Calculated properties

Q: What does DFT-r2SCAN give for hexagonal LuHS (P-6m2)?
A: The cell volume per atom is 14.0 Å³/atom.

Q: What does r2SCAN+U give for monoclinic NiFe<sub>3</sub>O<sub>6</sub> (P2<sub>1</sub>)?
A: The maximum local magnetic moment is 3.87 Bohr magnetons, the saturation magnetisation μ_0M_s is 0.00 T and the ferromagnetic stabilization energy relative to the lowest competing magnetic order is -157 meV per magnetic atom.

Task: estimate the DFT-PBE result for tetragonal Cs<sub>4</sub>NiAu<sub>2</sub>O<sub>2</sub> (I4/mmm).
Answer: cell volume per atom 37.1 Å³/atom

Q: What does r2SCANh give for Cu2MgZrO4 (I-4m2)?
A: The formation energy is -2.14 eV atom⁻¹.

Task: estimate the r2SCAN+rVV10 result for triclinic ICl<sub>3</sub> (P-1).
Answer: calculated bandgap energy 2.08 eV

Q: What does DFT-r2SCAN give for orthorhombic CdGa<sub>4</sub>Sb<sub>4</sub>Te (Imm2)?
A: The cell volume per atom is 30.0 Å³/atom.

Task: estimate the r2SCANh result for cubic Ba<sub>3</sub>InO<sub>4</sub>Cl (P-43m).
Answer: calculated smallest direct gap 3.88 eV, ρ<sub>calc</sub> 5.14 g cm⁻³ and E<sub>compound</sub> − E<sub>competing</sub> phases 218 meV per atom

Task: estimate the DFT-HSE06 result for monoclinic TlFeCl<sub>3</sub>F (Pm).
Answer: formation energy -1.45 eV atom⁻¹

Q: What does r2SCAN+rVV10 give for monoclinic RbTlPbS<sub>2</sub> (P2<sub>1</sub>/m)?
A: The bulk elastic modulus is 26 GPa.

Task: estimate the r2SCAN+U result for monoclinic KSc<sub>2</sub>F<sub>7</sub> (C2) (without spin polarization).
Answer: cell volume per atom 17.4 Å³/atom

Q: What does DFT-PBE give for tetragonal TiNb<sub>3</sub> (P4/mmm)?
A: The magnetic moment is 0.00 μB/atom.

Q: What does r2SCAN+D3 give for cubic Br (Pm-3m)?
A: The cell volume per atom is 28.6 Å³/atom.
As measured, Br (Cmce) has a volume of 32.57 Å³/atom (123 K, diffraction).